{"compound": "HfZrCl8", "space_group": "#2", "method": "rev-vdW-DF2", "mean atomic volume [Å^3/atom]": 26.9}
{"compound": "Al3InGa2Sb6", "space_group": "#1", "method": "PBE", "mean atomic volume [Å^3/atom]": 31.1}
{"compound": "GaPO4 (gallium phosphate)", "space_group": "#82", "method": "PBE", "mean atomic volume [Å^3/atom]": 15.6, "experimental value": "GaPO4 (P3121): volume 12.74 Å³/atom (293 K, diffraction)"}
{"compound": "K6MnCl8", "space_group": "Fm-3m", "method": "PET-OMat-S (machine-learned potential)", "mean atomic volume [Å^3/atom]": 32.9}
{"compound": "AlGaH6", "space_group": "#74", "method": "PBEsol", "mean atomic volume [Å^3/atom]": 11.8}
{"compound": "CdHfO3 (cadmium hafnate)", "space_group": "#12", "method": "revPBE", "mean atomic volume [Å^3/atom]": 14.6}
{"compound": "theta-alumina", "method": "PBEsol", "mean atomic volume [Å^3/atom]": 9.4, "experimental value": "volume 9.37 Å³/atom (diffraction)"}
{"compound": "Hf3ZrN4Cl4", "space_group": "Cm", "method": "SevenNet-l3i5+D3(BJ) (machine-learned potential)", "mean atomic volume [Å^3/atom]": 17.0}
{"compound": "In2ScGaO6", "space_group": "R3", "method": "PBEsol", "mean atomic volume [Å^3/atom]": 11.6}
{"compound": "HfGeSi4N8", "space_group": "#6", "method": "PBEsol", "mean atomic volume [Å^3/atom]": 11.7}
{"compound": "Y4MgZnSe8", "space_group": "F-43m", "method": "PBE", "mean atomic volume [Å^3/atom]": 27.8}
{"compound": "MgCd2ZnCo2O6", "space_group": "#8", "method": "PBE", "mean atomic volume [Å^3/atom]": 13.6}
{"compound": "face-centered cubic zirconium", "method": "EAM (force field)", "mean atomic volume [Å^3/atom]": 23.5, "experimental value": "Zr (Im-3m): volume 23.72 Å³/atom (diffraction)"}
{"compound": "CuZn", "space_group": "#123", "method": "PBEsol", "mean atomic volume [Å^3/atom]": 12.4, "experimental value": "CuZn (Pm-3m): volume 12.77 Å³/atom (diffraction)"}
{"compound": "TaRuNiAl", "space_group": "#99", "method": "PET-OMat-S (machine-learned potential)", "mean atomic volume [Å^3/atom]": 14.2}
{"compound": "rock salt cadmium oxide", "method": "LDA", "mean atomic volume [Å^3/atom]": 12.6, "experimental value": "volume 12.94 Å³/atom (diffraction)"}